Task: estimate the r²SCAN+rVV10 result for C15 ZrFe₂.
Answer: density of states within about 0.2 eV of the Fermi level 0.535 states/eV per atom, spin polarisation near the Fermi level 0.56 % and largest spin moment on one atom 2.250 μB
When it is measured, the ordered moment is 2.11 μB (for Fe, leaving out a diffuse negative magnetisation, at 4.2 K, by polarised neutron diffraction, on a single crystal).

Task: estimate the PET-MAD-S 1.6 (machine-learned potential) result for LiCa₂AlSe₄ [I4̄].
Answer: elastic constant C44 16.59 GPa, Poisson's ratio (Hill average) 0.369, longitudinal speed of sound in a polycrystal 3.937 km/s, transverse speed of sound in a polycrystal 1.791 km/s and elastic Debye temperature 196.3 K